{"compound": "Re2V2S7Te", "space_group": "P3m1", "method": "PBE+D3(BJ)", "density [g/cm³]": 6.657, "mean distance to the nearest neighbour [Å]": 2.394, "lattice constant a [Å]": 3.173, "lattice constant c [Å]": 23.64, "mean distance from the Re site to its first shell of neighbours [Å]": 2.377}
{"compound": "2H-WSe2", "space_group": "P63/mmc", "method": "rev-vdW-DF2", "density [g/cm³]": 9.172, "mean distance to the nearest neighbour [Å]": 2.546, "lattice constant a [Å]": 3.303, "lattice constant c [Å]": 13.10, "mean distance from the Se site to its 3 nearest neighbours [Å]": 2.546, "lab value": "density 9.4 g/cm³ (2H), a = 3.286 Å (2H)"}
{"compound": "Ca2HfSnO6", "space_group": "P4/mmm", "method": "PBE", "density [g/cm³]": 5.761, "mean distance to the nearest neighbour [Å]": 2.202, "lattice constant a [Å]": 4.096, "lattice constant c [Å]": 8.132, "mean distance from the Ca site to its 12 nearest neighbours [Å]": 2.889}
{"compound": "Ta5HfN6", "space_group": "P-62m", "method": "r2SCAN", "density [g/cm³]": 13.99, "mean distance to the nearest neighbour [Å]": 2.101, "lattice constant a [Å]": 5.230, "lattice constant c [Å]": 5.851}
{"compound": "tetragonal perovskite barium metatitanate", "method": "PBEsol", "density [g/cm³]": 6.071, "mean distance to the nearest neighbour [Å]": 2.092, "lattice constant a [Å]": 3.968, "mean distance from the Ba site to its 8 nearest neighbours [Å]": 2.796, "lab value": "density 6.02 g/cm³ (tetragonal, calculated from crystal structure), a = 4, c = 4.03 Å (tetragonal perovskite (E2_1))"}
{"compound": "wurtzite gallium monoarsenide", "method": "PBEsol", "density [g/cm³]": 5.293, "mean distance to the nearest neighbour [Å]": 2.449, "lattice constant a [Å]": 3.991, "lattice constant c [Å]": 6.578, "mean distance from the As site to its 4 nearest neighbours [Å]": 2.452, "lab value": "a = 3.989, c = 6.564 Å (powder); GaAs (F-43m): density 5.32 g/cm³ (semi-insulating)"}
{"compound": "NbSiC2", "space_group": "P63mc", "method": "PBEsol", "density [g/cm³]": 4.942, "mean distance to the nearest neighbour [Å]": 1.953, "lattice constant a [Å]": 3.202, "lattice constant c [Å]": 10.97, "mean distance from the Nb site to its 4 nearest neighbours [Å]": 2.075}
{"compound": "W2Ti", "space_group": "Fmmm", "method": "PBE", "density [g/cm³]": 14.22, "mean distance to the nearest neighbour [Å]": 2.740, "lattice constant a [Å]": 3.172, "lattice constant b [Å]": 4.531, "lattice constant c [Å]": 13.51, "mean distance from the Ti site to its 8 nearest neighbours [Å]": 2.766}
{"compound": "SrTiO3 (strontium titanium trioxide)", "space_group": "R3m", "method": "PBE", "density [g/cm³]": 4.938, "mean distance to the nearest neighbour [Å]": 2.062, "lattice constant a [Å]": 5.582, "lattice constant c [Å]": 6.859, "shortest distance from Ti to another atom [Å]": 1.902, "lab value": "SrTiO3 (isometric, Pm-3m): density 5.13 g/cm³ (single crystal)"}
{"compound": "SnMoS4", "space_group": "P2/m", "method": "rev-vdW-DF2", "density [g/cm³]": 4.601, "mean distance to the nearest neighbour [Å]": 2.448, "lattice constant a [Å]": 5.501, "lattice constant b [Å]": 3.451, "lattice constant c [Å]": 6.523, "β of the conventional cell [°]": 92.17}
{"compound": "CoPd3AgCd3", "space_group": "P4mm", "method": "PBE", "density [g/cm³]": 9.977, "mean distance to the nearest neighbour [Å]": 2.780, "lattice constant a [Å]": 4.185, "lattice constant c [Å]": 7.825, "mean distance from the Pd site to its first shell of neighbours [Å]": 2.841}
{"compound": "Zn3SiO5", "space_group": "R3m", "method": "PBE", "density [g/cm³]": 4.760, "mean distance to the nearest neighbour [Å]": 1.821, "lattice constant a [Å]": 6.462, "lattice constant c [Å]": 26.41, "mean distance from the Zn site to its 6 nearest neighbours [Å]": 2.236}
{"compound": "MnFeSb", "space_group": "P4/nmm", "method": "PBEsol", "density [g/cm³]": 8.394, "mean distance to the nearest neighbour [Å]": 2.533, "lattice constant a [Å]": 3.934, "lattice constant c [Å]": 11.89, "mean distance from the Sb site to its 9 nearest neighbours [Å]": 2.683}
{"compound": "TiHfSe4", "space_group": "P-3m1", "method": "rev-vdW-DF2", "density [g/cm³]": 6.492, "mean distance to the nearest neighbour [Å]": 2.618, "lattice constant a [Å]": 3.636, "lattice constant c [Å]": 12.12, "mean distance from the Hf site to its 6 nearest neighbours [Å]": 2.655}
{"compound": "Ti3Fe5", "space_group": "Im-3m", "system": "-1% biaxial strain in the (001) plane", "method": "PBEsol", "density [g/cm³]": 7.377, "mean distance to the nearest neighbour [Å]": 2.491, "shortest distance from Fe to its first shell of neighbours [Å]": 2.491, "longest distance from Fe to its first shell of neighbours [Å]": 2.491, "strain normal to the (001) plane [%]": 0.807}
{"compound": "InBi2FeO6", "space_group": "R3", "method": "PBEsol", "density [g/cm³]": 8.508, "mean distance to the nearest neighbour [Å]": 2.092, "lattice constant a [Å]": 5.709, "lattice constant c [Å]": 14.20, "mean distance from the In site to its 6 nearest neighbours [Å]": 2.183}